Simulation summary

compound & symmetry & system & functional & remark & result & experimental value \\
\hline
ordered Sr$_{0.5}$Ca$_{0.5}$N$_2$ & C2, #5 & - & PET-OMAD-S (machine-learned potential) & - & lowest optical phonon at the zone centre (negative if imaginary) 138.8 cm⁻¹ & - \\
ScAuHg & P4/mmm & on the lattice of ScAuAg & PET-OMAD-S (machine-learned potential) & - & bulk modulus 143 GPa & - \\
SrMg$_3$SnN$_4$ & Cm, #8 & - & PBEsol & - & shear modulus (Hill average) 49.11 GPa; Young's modulus (Hill average) 127.0 GPa; Poisson's ratio (Hill average) 0.293; longitudinal speed of sound in a polycrystal 6.173 km/s; transverse speed of sound in a polycrystal 3.342 km/s & - \\
Ti$_4$FeCo$_3$ & P4/mmm, #123 & - & r2SCAN & doubtful & formation energy -0.39 eV per atom & - \\
YScTe$_4$ & C2/c, #15 & - & r2SCAN & - & density of states within about 0.4 eV of the Fermi level 0.294 states/eV per atom & - \\
TiO2 & P6222 & started as P3221 & LDA & - & volume 19.1 Å³ per atom & TiO2 (P42/mnm): volume 10.41 Å³/atom (diffraction) \\
ordered HfFeIrIn$_{0.5}$Ga$_{0.5}$ & P-4m2, #115 & - & PBEsol & - & density of states within about 0.4 eV of the Fermi level 0.394 states/eV per atom & - \\
ordered Sn$_{0.2}$Ge$_{0.8}$S$_{0.6}$Te$_{0.4}$ & R3m, #160 & +2.4% biaxial strain in the (0001) plane & PET-OMAD-S (machine-learned potential) & - & energy relative to the unstrained cell 6.053 meV/atom; mean in-plane stress, positive in tension 1.673 GPa & - \\